DFT results

| Compound | Symmetry | System | Method | Remark | Result | measured |
|---|---|---|---|---|---|---|
| K16Ti15OsS40 | P1 | - | r2SCANh | - | formation enthalpy -1.52 eV atom⁻¹ | - |
| CsTl(SO4)2 | P-3 | no spin | r2SCAN+U | - | crystallographic density Dx 4.46 g/cm³ | - |
| In6As2Se5S | Pmm2 | - | hybrid DFT (HSE06) | - | calculated bandgap 1.27 eV | - |
| Ge | P42/ncm | - | r2SCAN+rVV10 | - | crystallographic density Dx 5.19 g/cm³; energy relative to competing phases 47 meV atom⁻¹; cohesive energy of the solid 4.01 eV atom⁻¹ | Ge (Fd-3m): cohesive energy = 372 kJ/mol (bulk heat of sublimation); Ge (diamond, Fd-3m): density = 5.32 g/cm³ (298 K) |
| trigonal Ga₃MnRu₂ | P-3m1, no. 164 | - | r2SCAN, harmonic | - | softest optical mode frequency at the Γ point (r2SCAN, negative for an unstable mode) 127 1/cm; r2SCAN frequency of the highest-lying Γ phonon before the LO-TO correction 260 1/cm; r2SCAN minimum phonon frequency ω_min over cell-doubling modes (< 0 if imaginary) 73 1/cm; frequency of the leading phonon instability in r²SCAN (negative, 0 if no mode is unstable) 0 1/cm; max. phonon freq. (r2SCAN) 274 1/cm; r²SCAN mean phonon frequency 172 1/cm | - |
| orthorhombic Mg₁₀Mn₃O₁₆ | Pmmm, no. 47 | - | r2SCAN+U | - | calculated bandgap 2.56 eV | - |
| Ba5Ge2Te2 | Cmce | - | hybrid DFT (HSE06) | - | calculated bandgap 0.81 eV | - |
| hexagonal C₃GeTa₄ | P6₃/mmc, no. 194 | (10-11) facet | DFT (r2SCAN) | - | specific surface energy 2.15 J/m2 | - |
| Al2S3 | Cc | - | DFT (r2SCAN) | - | formation enthalpy -1.24 eV atom⁻¹ | Al2S3 (P61): formation enthalpy = -724 kJ/mol, or -1.501 eV/atom (single crystal, 298 K) |
| triclinic F₅LiOTe | P1, no. 1 | - | derived from HSE06, and from the study of self-trapping (r2SCAN+rVV10, with the carrier's self-interaction removed), with any spin-orbit correction | - | calculated band gap (including any spin-orbit correction) minus the self-trapped hole level depth 1.86 eV | - |
| hexagonal Co₉Fe₃Nb₂P₇ | P-6, no. 174 | double counting: fixed, kelvin: 600 | r2SCAN+DMFT at 600 K with a fixed double counting, paramagnetic | - | calculated paramagnetic-phase band gap from dynamical mean-field theory 0.0 eV | - |
| Lu5W2N5 | I4/mmm | (110) surface | DFT (r2SCAN) | - | specific surface energy 1.67 J/m2 | - |
| LiBa2GaO4 | P3221 | - | DFT (r2SCAN) | - | crystallographic density Dx 5.26 g/cm³; energy relative to competing phases -32 meV atom⁻¹; cohesive energy of the solid 5.05 eV atom⁻¹ | - |
| trigonal MgRh₂Sn₂ | P-3m1, no. 164 | - | DFT (r2SCAN) | - | crystallographic density Dx 8.36 g/cm³; energy relative to competing phases 5 meV atom⁻¹; cohesive energy of the solid 4.36 eV atom⁻¹; electronic density of states at the Fermi level N(EF) 0.40 per eV per atom | - |
| tetragonal Be₂CGeN₄ | I-4, no. 82 | - | evGW0 | - | calculated bandgap 5.42 eV | - |
| rhombohedral As₂CdMgSr₂Te | R3m, no. 160 | - | r2SCAN+rVV10 | - | calculated lowest direct bandgap 1.23 eV | - |
| tetragonal CdTiW₂ | P4/nmm, no. 129 | - | DFT (r2SCAN) | - | net magnetization 0.00 μ_B/atom | - |
| monoclinic Bi₂Te₃ | C2/m, no. 12 | - | r2SCAN+rVV10 | - | crystallographic density Dx 7.67 g/cm³; energy relative to competing phases 66 meV atom⁻¹; cohesive energy of the solid 2.72 eV atom⁻¹ | Bi2Te3 (R-3m): cohesive energy = 2.34 eV per atom (heats of formation); Bi2Te3 (tellurobismuthite, R-3m): density = 7.65 g/cm³ |
| PtTe2 | P-3m1 | (0001) surface | r2SCAN+D4 | - | work function 4.44 eV | PtTe2 (1T, P-3m1): work function = 4.65 eV (single crystal, (001) face, ultraviolet photoelectron spectroscopy) |
| tetragonal Cu₃SbTe₄ | I-42m, no. 121 | (112) facet | r2SCAN+rVV10 | - | specific surface energy 0.42 J/m2 | - |
| cubic Cu₄Hf₃S₈ | P4₃32, no. 212 | - | hybrid DFT (HSE06) | - | calculated lowest direct bandgap 0.55 eV | - |
| rhombohedral B₁₄Li₃Ti₆ | R-3m, no. 166 | - | DFT (r2SCAN) | - | net magnetization 0.00 μ_B/atom | - |
| Ni8In4TaTe8 | P63/mmc | (0001) surface | DFT (r2SCAN) | on (0001), next to Ta | dissociative adsorption barrier of gas-phase CH₄ (r2SCAN) 0.34 eV; DFT-r2SCAN reaction barrier for CH₄ dissociation from the adsorbed molecular precursor 0.84 eV; CH₄ dissociation TS energy (r2SCAN) 0.34 eV; final-state energy for CH₄ dissociation onto adjacent sites (r2SCAN) -0.76 eV | - |
| orthorhombic LaLuO₃ | Pnma, no. 62 | - | hybrid DFT (HSE06) | - | calculated lowest direct bandgap 6.37 eV | optical gap = 5.6 eV (at an unstated temperature, on a single crystal) |
| orthorhombic AsGa₃P₂ | Cmc2₁, no. 36 | interstitial hydrogen atom | the study of a defect (r2SCAN, against HSE06's band edges) | - | E_f(defect) at EF = (EV + EC)/2 for the most favorable chemical potentials 2.24 eV | - |
| cubic AuLi₂Pd | Fm-3m, no. 225 | (110) facet, sites: 2 | the study of adsorption in the RPA (on RPBE's orbitals and structures) | - | RPA site energy difference for adsorbed H (atop minus most favorable other site) -0.08 eV | - |
| tetragonal MgSbScTe | P4/mmm, no. 123 | - | DFT (r2SCAN) | - | crystallographic density Dx 5.09 g/cm³; energy relative to competing phases 94 meV atom⁻¹; cohesive energy of the solid 3.64 eV atom⁻¹; electronic density of states at the Fermi level N(EF) 0.03 per eV per atom | - |
| monoclinic O₃TlV | P2₁/c, no. 14 | - | DFT (r2SCAN) | - | net magnetization 0.00 μ_B/atom | - |
| monoclinic Bi₂₂Cu₈GdO₄₈Sc | C2, no. 5 | - | r2SCAN+U | - | calculated bandgap 0.78 eV | - |
| Nb7Zn2C6 | R-3m | - | DFT (PBEsol) | - | crystallographic density Dx 7.54 g/cm³; energy relative to competing phases 81 meV atom⁻¹; electronic density of states at the Fermi level N(EF) 0.38 per eV per atom | - |
| CaTi4Sn3O12 | Pmmn | - | a learned potential, on slabs that it relaxed and DFT didn't | - | average surface energy of the equilibrium crystal shape from slabs relaxed with a machine-learned potential rather than DFT 0.90 J/m2; percentage area of the dominant form in the equilibrium habit, from slabs optimised with a machine-learned interatomic potential and not DFT 36 %; flatness of the Wulff construction from slabs optimized with a machine-learned interatomic potential and not with DFT 1.22; elongation of the equilibrium crystal shape from slabs relaxed with a machine-learned potential rather than DFT 1.09; Wulff shape sphericity (MLIP-relaxed slabs, no DFT relaxation) 0.88 | - |
| monoclinic Al₂Ca₃Ga₄O₁₄Sr | Cm, no. 8 | - | hybrid DFT (HSE06) | - | calculated lowest direct bandgap 4.67 eV; calculated band gap in the presence of spin-orbit coupling 4.61 eV; crystallographic density Dx 3.40 g/cm³; energy relative to competing phases 33 meV atom⁻¹ | - |